Computed values

β-NaFeO2-type ZnGeN₂ was studied in GW (G₀W₀@r2SCAN), where its calculated Eg^dir equals 3.45 eV, its quasiparticle weight at the valence band maximum equals 0.78, its QP weight at the CBM equals 0.82, its calculated Eg (with SOC) equals 3.45 eV and its calculated Eg^dir (with SOC) equals 3.45 eV. Measurements on it find a band gap of 3.2 eV and a band gap of 3.3 eV (approximate value).
Within HSE06, CsYCdBr₆ [P312, No. 149] is found to have a calculated Eg^dir of 4.66 eV, a calculated Eg (with SOC) of 4.53 eV and a calculated Eg^dir (with SOC) of 4.53 eV.
Within HSE06, RbSmS₄ [P4/nbm, No. 125] (remark: 4f levels left out) is found to have a calculated Eg^dir of 2.42 eV.
K5CuO2S [P4/mmm] was studied in HSE06, where its calculated Eg^dir equals 2.79 eV and its calculated Eg (with SOC) equals 2.72 eV.
Within HSE06, Sr3Si8P14 [P21/c] is found to have a calculated Eg^dir of 1.95 eV and a calculated Eg (with SOC) of 1.56 eV.
VTeI [P21/m] was studied in HSE06, where its calculated Eg^dir equals 1.08 eV.
BiTe₂ [C2/m, No. 12] was studied in GW (G₀W₀@r2SCAN), where its calculated Eg^dir equals 0.77 eV, its quasiparticle weight at the valence band maximum equals 0.75 and its QP weight at the CBM equals 0.76.
Within r2SCAN+U, Ba₃PaV₂O₉ [Cm, No. 8] is found to have a calculated Eg^dir of 0.94 eV and a calculated Eg (with SOC) of 0.84 eV.
Within HSE06, C₂₆H₂₄CuF₂N₄O₈ [P-1, No. 2] is found to have a calculated Eg^dir of 3.99 eV.
LaGaO₃ [Pm-3m, No. 221] was studied in HSE06, where its calculated Eg^dir equals 4.99 eV and its calculated Eg (with SOC) equals 4.72 eV. When LaGaO3 (Pnma) is measured, the band gap is 4.4 eV.
Within r2SCAN+rVV10, YBiSe₃ [P2₁/m, No. 11] is found to have a calculated Eg^dir of 1.71 eV and a calculated Eg (with SOC) of 0.85 eV.
Tl2TeI2Br4 [I4/m] was studied in HSE06, where its calculated Eg^dir equals 2.61 eV, its calculated Eg (with SOC) equals 2.16 eV and its calculated Eg^dir (with SOC) equals 2.42 eV.